Within r2SCAN, Ge₂NSc₄ (I4/mmm) (remark: metallic, and in good metals electrons carry most of the heat) is found to have a ratio of bulk to shear moduli (K/G) of 1.66, a longitudinal acoustic velocity of 6.57 km/s, a shear-wave speed c_s of 3.79 km/s, a mean sound velocity v_m of 4.21 km/s, a Debye temperature θ_D of 476 K and a κ_ph,min of 1.1 W/m-K.

Within r2SCAN, AlCr₃Pt₁₂ (P4/mmm) (remark: metallic, and in good metals electrons carry most of the heat) is found to have a ratio of bulk to shear moduli (K/G) of 2.71, a longitudinal acoustic velocity of 4.50 km/s, a shear-wave speed c_s of 2.24 km/s, a mean sound velocity v_m of 2.51 km/s, a Debye temperature θ_D of 304 K and a κ_ph,min of 0.83 W/m-K.

Ag₂AuPt (R3̄m) was studied in r2SCAN (remark: metallic, and in good metals electrons carry most of the heat), where its ratio of bulk to shear moduli (K/G) equals 3.65, its longitudinal acoustic velocity equals 3.72 km/s, its shear-wave speed c_s equals 1.67 km/s, its mean sound velocity v_m equals 1.88 km/s, its Debye temperature θ_D equals 219 K and its κ_ph,min equals 0.60 W/m-K.

Sr8AsN4 (C2/m) was studied in r²SCAN+rVV10 (remark: metallic, and in good metals electrons carry most of the heat), where its ratio of bulk to shear moduli (K/G) equals 2.18, its longitudinal acoustic velocity equals 3.88 km/s, its shear-wave speed c_s equals 2.07 km/s, its mean sound velocity v_m equals 2.31 km/s, its Debye temperature θ_D equals 225 K and its κ_ph,min equals 0.48 W/m-K.

C₉H₁₀ClNO₂ (P1̄) was studied in r²SCAN+rVV10, where its ratio of bulk to shear moduli (K/G) equals 2.92, its longitudinal acoustic velocity equals 3.85 km/s, its shear-wave speed c_s equals 1.86 km/s, its mean sound velocity v_m equals 2.09 km/s, its Debye temperature θ_D equals 294 K and its κ_ph,min equals 0.94 W/m-K.

Within r2SCAN, In₂PdPt₂SnY₃ (Amm2) (remark: metallic, and in good metals electrons carry most of the heat) is found to have a ratio of bulk to shear moduli (K/G) of 2.36, a longitudinal acoustic velocity of 4.22 km/s, a shear-wave speed c_s of 2.20 km/s, a mean sound velocity v_m of 2.46 km/s, a Debye temperature θ_D of 263 K and a κ_ph,min of 0.62 W/m-K.

Within r2SCAN, SrCa2AuN (P4/mmm) (remark: metallic, and in good metals electrons carry most of the heat) is found to have a ratio of bulk to shear moduli (K/G) of 1.83, a longitudinal acoustic velocity of 4.21 km/s, a shear-wave speed c_s of 2.37 km/s, a mean sound velocity v_m of 2.63 km/s, a Debye temperature θ_D of 272 K and a κ_ph,min of 0.60 W/m-K.

GaSnF5 (Immm) was studied in r2SCAN, where its ratio of bulk to shear moduli (K/G) equals 3.73, its longitudinal acoustic velocity equals 5.02 km/s, its shear-wave speed c_s equals 2.23 km/s, its mean sound velocity v_m equals 2.52 km/s, its Debye temperature θ_D equals 299 K and its κ_ph,min equals 0.84 W/m-K.

AlMn (Pnma) was studied in r2SCAN (remark: metallic, and in good metals electrons carry most of the heat), where its ratio of bulk to shear moduli (K/G) equals 1.36, its longitudinal acoustic velocity equals 6.42 km/s, its shear-wave speed c_s equals 3.91 km/s, its mean sound velocity v_m equals 4.32 km/s, its Debye temperature θ_D equals 534 K and its κ_ph,min equals 1.4 W/m-K.

Fe₃MnTa₂ (R3̄m) was studied in r2SCAN (remark: metallic, and in good metals electrons carry most of the heat), where its ratio of bulk to shear moduli (K/G) equals 1.64, its longitudinal acoustic velocity equals 5.35 km/s, its shear-wave speed c_s equals 3.11 km/s, its mean sound velocity v_m equals 3.45 km/s, its Debye temperature θ_D equals 432 K and its κ_ph,min equals 1.1 W/m-K.

Within r2SCAN, Gd2S3-type O₃Y₂ (Pnma) is found to have a ratio of bulk to shear moduli (K/G) of 2.10, a longitudinal acoustic velocity of 6.60 km/s, a shear-wave speed c_s of 3.56 km/s, a mean sound velocity v_m of 3.98 km/s, a Debye temperature θ_D of 506 K and a κ_ph,min of 1.4 W/m-K. When O3Y2 (Ia-3) is measured, the longitudinal speed of sound is 6.931 km/s (polycrystal, 99.7% dense, ultrasonic) and the Debye temperature is 460 K (approximate). When O3Y2 (cubic, Ia-3) is measured, the transverse speed of sound is 3.609 km/s (polycrystal, 298 K, resonance).

Ba₂Cu₂Zn₃ (C2/m) was studied in r2SCAN (remark: metallic, and in good metals electrons carry most of the heat), where its ratio of bulk to shear moduli (K/G) equals 2.84, its longitudinal acoustic velocity equals 3.31 km/s, its shear-wave speed c_s equals 1.62 km/s, its mean sound velocity v_m equals 1.82 km/s, its Debye temperature θ_D equals 191 K and its κ_ph,min equals 0.45 W/m-K.

Zr3Cu2Si4 (C2/m) was studied in r2SCAN (remark: metallic, and in good metals electrons carry most of the heat), where its ratio of bulk to shear moduli (K/G) equals 1.77, its longitudinal acoustic velocity equals 6.62 km/s, its shear-wave speed c_s equals 3.76 km/s, its mean sound velocity v_m equals 4.18 km/s, its Debye temperature θ_D equals 497 K and its κ_ph,min equals 1.3 W/m-K.

Within r2SCAN, As₃GeMn₄ (Pmm2) (remark: metallic, and in good metals electrons carry most of the heat) is found to have a ratio of bulk to shear moduli (K/G) of 1.40, a longitudinal acoustic velocity of 4.48 km/s, a shear-wave speed c_s of 2.71 km/s, a mean sound velocity v_m of 3.00 km/s, a Debye temperature θ_D of 346 K and a κ_ph,min of 0.83 W/m-K.

Within r2SCAN, IrO₁₂Y₆ (R3̄) is found to have a ratio of bulk to shear moduli (K/G) of 2.17, a longitudinal acoustic velocity of 6.49 km/s, a shear-wave speed c_s of 3.47 km/s, a mean sound velocity v_m of 3.88 km/s, a Debye temperature θ_D of 485 K and a κ_ph,min of 1.3 W/m-K.

Ni2IrZn3 (P-3m1) was studied in r2SCAN (remark: metallic, and in good metals electrons carry most of the heat), where its ratio of bulk to shear moduli (K/G) equals 2.66, its longitudinal acoustic velocity equals 4.99 km/s, its shear-wave speed c_s equals 2.50 km/s, its mean sound velocity v_m equals 2.80 km/s, its Debye temperature θ_D equals 361 K and its κ_ph,min equals 1.0 W/m-K.

Th3P4-type As₄Th₃ was studied in r²SCAN+rVV10, where its ratio of bulk to shear moduli (K/G) equals 1.82, its longitudinal acoustic velocity equals 4.38 km/s, its shear-wave speed c_s equals 2.46 km/s, its mean sound velocity v_m equals 2.74 km/s, its Debye temperature θ_D equals 279 K and its κ_ph,min equals 0.61 W/m-K.

Within r2SCAN, MnTi₂Zr (Immm) (remark: metallic, and in good metals electrons carry most of the heat) is found to have a ratio of bulk to shear moduli (K/G) of 2.09, a longitudinal acoustic velocity of 6.02 km/s, a shear-wave speed c_s of 3.25 km/s, a mean sound velocity v_m of 3.63 km/s, a Debye temperature θ_D of 423 K and a κ_ph,min of 1.1 W/m-K.

CoIr (P6̄m2) was studied in r2SCAN (remark: metallic, and in good metals electrons carry most of the heat), where its ratio of bulk to shear moduli (K/G) equals 1.95, its longitudinal acoustic velocity equals 5.46 km/s, its shear-wave speed c_s equals 3.01 km/s, its mean sound velocity v_m equals 3.36 km/s, its Debye temperature θ_D equals 426 K and its κ_ph,min equals 1.2 W/m-K.

Within r²SCAN+rVV10, AuGeTe (Pmn2₁) (remark: metallic, and in good metals electrons carry most of the heat) is found to have a ratio of bulk to shear moduli (K/G) of 2.56, a longitudinal acoustic velocity of 2.60 km/s, a shear-wave speed c_s of 1.32 km/s, a mean sound velocity v_m of 1.48 km/s, a Debye temperature θ_D of 149 K and a κ_ph,min of 0.34 W/m-K.

Ca₂CuRh₂Si₃ (Amm2) was studied in r2SCAN (remark: metallic, and in good metals electrons carry most of the heat), where its ratio of bulk to shear moduli (K/G) equals 1.74, its longitudinal acoustic velocity equals 6.25 km/s, its shear-wave speed c_s equals 3.56 km/s, its mean sound velocity v_m equals 3.96 km/s, its Debye temperature θ_D equals 453 K and its κ_ph,min equals 1.1 W/m-K.

Within r2SCAN, ordered Pt₂Ge₀.₅Si₀.₅ (P4/mmm) (remark: metallic, and in good metals electrons carry most of the heat) is found to have a ratio of bulk to shear moduli (K/G) of 3.14, a longitudinal acoustic velocity of 4.43 km/s, a shear-wave speed c_s of 2.09 km/s, a mean sound velocity v_m of 2.36 km/s, a Debye temperature θ_D of 278 K and a κ_ph,min of 0.75 W/m-K.

Within r2SCAN, C₂Ti₂V (Cmcm) (remark: metallic, and in good metals electrons carry most of the heat) is found to have a ratio of bulk to shear moduli (K/G) of 1.61, a longitudinal acoustic velocity of 9.07 km/s, a shear-wave speed c_s of 5.29 km/s, a mean sound velocity v_m of 5.87 km/s, a Debye temperature θ_D of 792 K and a κ_ph,min of 2.2 W/m-K.

Within r2SCAN, Sc5PtGa4 (P4/mmm) (remark: metallic, and in good metals electrons carry most of the heat) is found to have a ratio of bulk to shear moduli (K/G) of 2.25, a longitudinal acoustic velocity of 4.87 km/s, a shear-wave speed c_s of 2.57 km/s, a mean sound velocity v_m of 2.88 km/s, a Debye temperature θ_D of 324 K and a κ_ph,min of 0.80 W/m-K.